DFT results

With r²SCAN, we obtain for WAu₄ in I4/m, tetragonal a volume of 17 Å³/atom.
Calculations on AuCuSb in F4̄3m, cubic with OFR2 yield a density of states within about 0.2 eV of the Fermi level of 0.338 states/eV per atom and a mean Fermi velocity of 9.367 10⁵ m/s.
With HSE, we obtain for In₅AlGa₂PAs₇ in Pm, monoclinic ((100)-plane biaxial strain: -3%) a volume of 25 Å³/atom.
With DFT-LDA, we obtain for Ti₂VNi₃ in R3̄m, rhombohedral (+1% uniaxial deformation along [11̄00]) a density of states within about 0.2 eV of the Fermi level of 1.383 states/eV per atom.
With PET-MAD-S 1.6 (machine-learned potential), we obtain for Nb₃PbC in Cmcm, orthorhombic a shear modulus (Hill average) of 71.36 GPa, a Young's modulus (Hill average) of 182.3 GPa, a Poisson's ratio (Hill average) of 0.277, a longitudinal speed of sound in a polycrystal of 4.877 km/s, a transverse speed of sound in a polycrystal of 2.707 km/s and an elastic Debye temperature of 349.2 K.
With PET-MAD-S 1.6 (machine-learned potential), we obtain for Pb₂SnS₂Te in P3m1, trigonal an elastic constant C44 of 38.02 GPa, a Poisson's ratio (Hill average) of 0.291, a longitudinal speed of sound in a polycrystal of 3.401 km/s, a transverse speed of sound in a polycrystal of 1.847 km/s and an elastic Debye temperature of 200.4 K.
When ScCo2Sn (Fm-3m) is measured, the ordered moment is 0.55 μB (for Co, magnetization at 5 K). Calculations on ScCo₂Sn in Pm3̄m, cubic with SOGGA yield a density of states within about 0.4 eV of the Fermi level of 0.579 states/eV per atom, a spin polarisation near the Fermi level of 14.50 %, a largest spin moment on one atom of 0.707 μB, a magnetocrystalline anisotropy (positive for an easy axis) of 0.000 meV/atom, a magnetocrystalline anisotropy per volume (positive for an easy axis) of 0.000 MJ/m³ and an orbital moment of the most magnetic element of 0.033 μB.
With WC, we obtain for Mn2IrCo2PtAl2 in P-4m2 a density of states within about 0.2 eV of the Fermi level of 0.360 states/eV per atom, a spin polarisation near the Fermi level of 92.58 % and a largest spin moment on one atom of 3.161 μB.